Calculated properties

Task: estimate the HSE06 result for orthorhombic AuRb2Br [Cmcm] (fixed Rb2AuCl cell) (remark: without LO-TO splitting).
Answer: highest Γ-point phonon frequency 114 1/cm

Task: estimate the PBEsol result for Ga4As3Sb [Amm2] (remark: without LO-TO splitting).
Answer: highest Γ-point phonon frequency 257 1/cm

Q: What does r2SCAN give for rhombohedral NbW4Ta2 [R-3m] (remark: without LO-TO splitting)?
A: The highest Γ-point phonon frequency is 246 1/cm.

Q: What does PBEsol give for hexagonal PdBaP [P-6m2] (remark: without LO-TO splitting)?
A: The highest Γ-point phonon frequency is 293 1/cm.

Q: What does PBEsol give for trigonal NbTaRu2N4 [P3m1] (remark: without LO-TO splitting)?
A: The highest Γ-point phonon frequency is 717 1/cm.

Q: What does r2SCAN give for monoclinic SnCdSiO5 [C2/c] (ε = -2.4% along [001], all other strain components zero) (remark: without LO-TO splitting)?
A: The highest Γ-point phonon frequency is 970 1/cm.

Task: estimate the optB88-vdW result for orthorhombic Al2Cu3Ir [Cmmm] (remark: without LO-TO splitting).
Answer: highest Γ-point phonon frequency 348 1/cm

Task: estimate the PBEsol result for monoclinic SnCu4SiS6 [Cm] (biaxially strained by -3.6% in the (001) plane, cell otherwise fixed) (remark: without LO-TO splitting).
Answer: highest Γ-point phonon frequency 559 1/cm

Q: What does PBEsol give for rhombohedral SnBi2CaO6 [R3] (remark: without LO-TO splitting)?
A: The highest Γ-point phonon frequency is 593 1/cm.

Q: What does r2SCAN give for BeHgZnS3 [Imm2] (remark: without LO-TO splitting)?
A: The highest Γ-point phonon frequency is 540 1/cm.

Task: estimate the PBEsol result for trigonal In2NSb [P3m1] (remark: without LO-TO splitting).
Answer: highest Γ-point phonon frequency 590 1/cm

Q: What does optB88-vdW give for rhombohedral La2AsBi [R-3m] (remark: without LO-TO splitting)?
A: The highest Γ-point phonon frequency is 141 1/cm.

Q: What does PBEsol give for Ba3In2As3P [C2] (at 1 GPa) (remark: without LO-TO splitting)?
A: The highest Γ-point phonon frequency is 303 1/cm.

Q: What does HSE12 give for B19 TiPd [Pmma] (remark: without LO-TO splitting)?
A: The highest Γ-point phonon frequency is 248 1/cm.

Q: What does PBEsol give for rhombohedral Ga2SeS [R3m] (remark: without LO-TO splitting)?
A: The highest Γ-point phonon frequency is 223 1/cm.
As measured, GaSe0.5S0.5 (alloy, layered hexagonal, P63/mmc) has a highest zone-centre phonon of 340 cm⁻¹ (Raman spectroscopy).

Task: estimate the r²SCAN+D3(BJ) result for vulcanite CuTe (+4.5% biaxial strain parallel to (001)) (remark: without LO-TO splitting).
Answer: highest Γ-point phonon frequency 183 1/cm